First-principles data

PBEsol predicts that the (100) surface plane of ruthenium nickel silicide RuNi₇Si₄ in C2/m (15.2 Å film) has a WF of 4.47 eV.

PBE gives a neutral tantalum-site vacancy in ordered Ta₀.₅Nb₀.₅C in P4/mmm (32-atom cell) a N(E) within ~0.4 eV of E_F of 0.320 states/eV per atom.

MACE-MPA-0 (machine-learned potential) predicts that a neutral H interstitial in Hf4TiS10 in P-1 (30-atom cell, from the pure elements) (remark: doubtful: it includes the strain energy of another functional's geometry) has a formation enthalpy of 0.14 eV.

LDA predicts that P-AuBr has a CBM effective mass of 0.42 m_0.

HSE06+D3(BJ) predicts that the (110) surface plane of chalcopyrite CdGeAs₂ in I4̄2d (8.4 Å film) has a calculated lowest direct bandgap of 1.408 eV. Experiment gives bulk CdGeAs2 (chalcopyrite, I-42d) a band gap of 0.55 eV.

PBE predicts that substitutional niobium on the tungsten site (site 1 of 3) in ordered W₀.₇₅Mo₀.₂₅O₃ in P4 (1 in 6) has a calculated widest gap in the density of states around E_F of 0.286 eV and a calculated energy separation between the highest filled and lowest empty states of 0.000 eV.

EAM (force field) gives ordered TaW₀.₅Mo₁.₅ in Amm2 a volume per atom of 16.4 Å3/atom.

PBE gives neutral antisite aluminum on the gallium sublattice (site 2 of 5) in AlGa₅PAs₅ in Pm (24-atom cell, from the pure elements) a formation enthalpy of -0.31 eV.

SCAN gives the (112̄0) surface plane of Al₂GaPAs₂ in P3m1 (5.9 Å film) a calculated band gap E_g of 0.52 eV.

PBE gives the indium aluminum oxide InAlO₃ in Cm (remark: doubtful) a harmonic average of the effective mass of holes over crystal directions of 2.646 m_0.

MACE-MPA-0 (machine-learned potential) predicts that the magnesium cadmium zinc oxide Mg₃Cd₂ZnO₆ in C2/m has a bulk modulus of 138 GPa.

PBE gives a slab model of the (112̄0) surface of vanadium boride VB₂ (about 8 Å thick, with Cr for the outermost V) a nearest-neighbor distance averaged over all atoms of 1.897 Å, a thickness d from the bottommost to the topmost atom of 6.067 Å and a first-neighbor distance from a substitutional site to the film's host atoms of 2.181 Å.

vdW-DF-C09 gives the (100) surface plane of calcium lanthanum aluminum oxide CaLaAlO₄ in I4mm (9.3 Å film) a calculated lowest direct bandgap of 2.844 eV.

LDA predicts that cubic BAs in F4̄3m has a Voigt–Reuss–Hill shear modulus of 135.4 GPa, an E_Hill of 308.9 GPa, a c11 of 288.9 GPa, a c12 of 70.79 GPa, a c44 of 156.4 GPa and a Poisson's ratio ν_H in the Hill approximation of 0.141. In the lab, it shows a shear modulus of 128 GPa (cubic), a Young's modulus of 388 GPa (cubic, single crystal), a C11 of 285 GPa (zinc blende, single crystal, surface acoustic waves and picosecond ultrasonics), a C12 of 79.5 GPa (cubic, single crystal, 298 K), a C44 of 173 GPa (single crystal, 295 K, picosecond interferometry) and a Poisson's ratio of 0.22 (cubic).

LDA predicts that a nanosheet of MoSeTe in P6₃mc (3 layers) has an energy of cleavage of 0.30 J/m².

PBEsol predicts that fcc Ir has a volume per atom of 14.1 Å3/atom. Measurements on it find a volume of 14.15 Å³/atom (diffraction).